Simulation summary

crystal & symmetry & method & remark & result & observed \\
\hline
Bi3Ca2Pb3 & Pmmm, orthorhombic & r2SCAN, with independent particles & - & film's extinction coefficient k at 365 nm 2.83; film's refractive index n at 365 nm 1.29 & - \\
CaTe & Pm-3m & PBE0 & - & calculated band gap 1.03 eV & CaTe (Fm-3m): optical gap 4.1 eV \\
GeMn8 & Fmmm, orthorhombic & r2SCAN+rVV10 & the magnetic order is undecided & net magnetic moment 0.65 μB per atom & - \\
Ge3Na2Zn & Cm, monoclinic & r2SCAN, for the best-conducting or the mean polarisation & above a zero of ε1 at 1.01 eV that is too damped to count & energy of the lowest plasmon for the best-conducting or the mean polarisation 13.62 eV & - \\